Computed values

cubic C [Fd-3m, #227] | revTPSS | bulk elastic modulus: 440 GPa; vs measured: bulk modulus 460 GPa (diamond)
monoclinic NbSe$_{3}$ [P2$_{1}$/m, #11] | rev-vdW-DF2 | bulk elastic modulus: 45 GPa
AlB2-type TaB2 [P6/mmm] | revPBE | bulk elastic modulus: 296 GPa; vs measured: bulk modulus 336.3 GPa (AlB2-type hexagonal, powder, equation of state from high-pressure X-ray diffraction)
triclinic NaCaB$_{5}$O$_{6}$(OH)$_{6}$·5H$_{2}$O [P-1, #2] | revTPSS, Reuss's bound, as under hydrostatic pressure | bulk elastic modulus: 29 GPa
orthorhombic CdSb [Pbca, #61] | GGA-PBE | bulk elastic modulus: 39 GPa
zinc-blende CdSe [F-43m] | PBE0 | bulk elastic modulus: 51 GPa; vs measured: CdSe (wurtzite, P63mc): bulk modulus 53 GPa
monoclinic Mg$_{7}$Si$_{4}$O$_{14}$(OH)$_{2}$ [C2, #5] | PBE+D3 | bulk elastic modulus: 139 GPa; vs measured: Mg1.75SiH0.5O4 (alloy, hydrous wadsleyite, Imma): bulk modulus 153 GPa (single crystal, isothermal, K' fixed at 4, high-pressure X-ray diffraction)
312 MAX phase Ti$_{3}$GeC$_{2}$ | rev-vdW-DF2 | bulk elastic modulus: 183 GPa; vs measured: bulk modulus 179 GPa (anvil cell compression)
sylvanite (AgAuTe$_{4}$) | HSE | bulk elastic modulus: 29 GPa; vs measured: bulk modulus 41.1 GPa (low-pressure monoclinic P2/c, single crystal, 300 K, high-pressure XRD)
portlandite (Ca(OH)$_{2}$) | r²SCAN+D3 | bulk elastic modulus: 43 GPa; vs measured: bulk modulus 31.6 GPa (single crystal, Brillouin scattering)
α-CsCl | BLYP | bulk elastic modulus: 12 GPa; vs measured: bulk modulus 18.22 GPa (CsCl type, single crystal, 286 K, adiabatic, ultrasonic pulse)
rhombohedral Sb [R-3m] | GGA-PBEsol | bulk elastic modulus: 45 GPa; vs measured: bulk modulus 38.3 GPa (298 K, isothermal)
Yb2Ti2O7 [Fd-3m] | PBE0 | bulk elastic modulus: 212 GPa; vs measured: bulk modulus 219 GPa (high-pressure X-ray diffraction)
cubic NiCr$_{2}$O$_{4}$ [Fd-3m, #227] | r²SCANh, Reuss's bound, as under hydrostatic pressure | bulk elastic modulus: 189 GPa; vs measured: NiCr2O4 (I41/amd): bulk modulus 183 GPa (powder, 300 K, synchrotron XRD in helium-loaded diamond-anvil cell)
NaSi3BO8 [P-1] | revTPSS, Reuss's bound, as under hydrostatic pressure | bulk elastic modulus: 60 GPa; vs measured: bulk modulus 69.8 GPa (triclinic feldspar, B ordered in T1o, single crystal, 300 K, high-pressure single-crystal X-ray diffraction)
MAX-phase Ti$_{2}$GeC | GGA-PBE | bulk elastic modulus: 155 GPa; vs measured: bulk modulus 211 GPa (MAX phase)
rock-salt CrN [Fm-3m] | revPBE+D3 | bulk elastic modulus: 263 GPa; vs measured: bulk modulus 257 GPa (powder, 300 K, synchrotron X-ray diffraction in a large-volume press)
alunite (KAl$_{3}$(SO$_{4}$)$_{2}$(OH)$_{6}$) | r²SCANh | bulk elastic modulus: 65 GPa
CaSnO3 [Pnma] | PBEsol, Reuss's bound at 300 K, on the crystal relaxed again in that | bulk elastic modulus: 149 GPa; vs measured: bulk modulus 163 GPa
CsCl-type TmCd [Pm-3m] | MS2 | bulk elastic modulus: 69 GPa
wurtzite CdS [P63mc] | AM05 | bulk elastic modulus: 58 GPa; vs measured: bulk modulus 62 GPa
Fe4O5 [Cmcm] | GGA-PBE | bulk elastic modulus: 174 GPa; vs measured: bulk modulus 190 GPa (single-crystal and powder X-ray diffraction in neon)
monazite-type PbCrO$_{4}$ | PBE+U, Reuss's bound, as under hydrostatic pressure | bulk elastic modulus: 27 GPa; vs measured: bulk modulus 57 GPa (powder, 295 K, X-ray diffraction in a diamond cell)
titanite-type CaSi2O5 [C2/c] | revTPSS, Reuss's bound, as under hydrostatic pressure | bulk elastic modulus: 163 GPa; vs measured: bulk modulus 178.2 GPa (titanite A2/a, isothermal, A2/a phase stable above about 0.2 GPa, K' fixed at 4, high-pressure X-ray diffraction)
fcc Ca [Fm-3m, #225] | PET-MAD, Reuss's bound at 300 K, on a structure that the potential relaxed and DFT didn't | bulk elastic modulus: 17 GPa; vs measured: bulk modulus 17 GPa (fcc)
L12 Ni$_{3}$Al | GGA-PBE | bulk elastic modulus: 182 GPa; vs measured: bulk modulus 170 GPa
pyrochlore Y$_{2}$Ti$_{2}$O$_{7}$ [Fd-3m, #227] | B3LYP | bulk elastic modulus: 197 GPa; vs measured: bulk modulus 170.7 GPa (single crystal, resonant ultrasound spectroscopy)
BaFeSi4O10 [P4/ncc] | LAK | bulk elastic modulus: 92 GPa; vs measured: bulk modulus 62 GPa (gillespite I (tetragonal), single crystal, isothermal, static compression)
YAB (YAl$_{3}$(BO$_{3}$)$_{4}$) [R32, #155] | r²SCAN, Reuss's bound, as under hydrostatic pressure | bulk elastic modulus: 196 GPa
AlB2-type ZrB$_{2}$ | r²SCAN | bulk elastic modulus: 243 GPa; vs measured: bulk modulus 218 GPa
rutile MnF$_{2}$ | B3LYP | bulk elastic modulus: 88 GPa; vs measured: bulk modulus 89.1 GPa (rutile, 293 K, isothermal, Hill average of single-crystal constants, pulse ultrasonic)
hcp Cd [P63/mmc] | optB86b-vdW | bulk elastic modulus: 51 GPa; vs measured: bulk modulus 46.7 GPa (hcp)